First-principles data

hexagonal WH (tungsten monohydride) [P63/mmc, hexagonal], -4.5% biaxial strain in the (0001) plane, other dimensions held / HISS+SOC / calculated Eg: 0.00 eV
monoclinic BeZn3Se4 [Pm, monoclinic], +2.4% biaxial strain in the (010) plane, other dimensions held / r2SCAN / calculated Eg: 2.07 eV
tetragonal Cd2Zr2Zn [I4/mmm, tetragonal] / HSE06 (remark: doubtful: it includes the strain energy of another functional's geometry) / formation enthalpy: -0.17 eV per atom
hexagonal BiTeF [P63mc, hexagonal] / r2SCAN / directionally averaged hole effective mass (harmonic mean): 0.531 m_0
tetragonal TaNi6Sn [P4/mmm, tetragonal], +1% biaxial strain in the (110) plane / r2SCAN / unit-cell edge length a: 3.671 angstrom / length of lattice vector c: 7.386 angstrom / ρ: 10.88 g/cm^3 / mean nearest-neighbour distance: 2.559 angstrom / shortest Sn–neighbor distance in the first coordination shell: 2.573 angstrom / largest Sn–ligand distance in the first coordination shell: 2.654 angstrom
NbW2TiC4 [Cmm2] / PBEsol / atomic volume: 10.6 Å^3/atom
PtAs2O2 [R-3m], at 3 GPa / r2SCAN / calculated Eg: 0.00 eV
rhombohedral CaNi4O8 [R-3m, rhombohedral], -1.5% uniaxial strain along [0001] / LDA / magnetic moment: 0.13 μ_B/atom
rhombohedral Mg2BiS [R-3m, rhombohedral] / MVS / electronic DOS in a window of about ±0.2 eV centered on the Fermi energy: 0.209 states/eV per atom / mean Fermi speed: 9.486 10⁵ m/s
InGa4N2As3 [R3m] / PET-OMat-S (machine-learned potential) / compression modulus: 75 GPa
Rh2O3(II)-type indium sesquioxide, +1.5% biaxial strain in the (001) plane / MACE-MPA-0 (machine-learned potential) / atomic volume: 13.0 Å^3/atom; vs experiment: unstrained In2O3 (R-3c): volume = 12.61 Å³/atom (diffraction)
rhombohedral VNb5N6 [R32, rhombohedral] / HSE06 / electronic DOS in a window of about ±0.4 eV centered on the Fermi energy: 0.054 states/eV per atom